sigma-Ni2P2O7 (P21/c): calculated and measured properties

### Volume
| source | value | notes |
|---|---|---|
| r2SCAN+U+rVV10 | 10.29 Å³/atom | calculated |
| r2SCAN+U | 10.4 Å³/atom | calculated |
| PBE+U | 10.72 Å³/atom | calculated |
| lab | 10.68 Å³/atom | diffraction |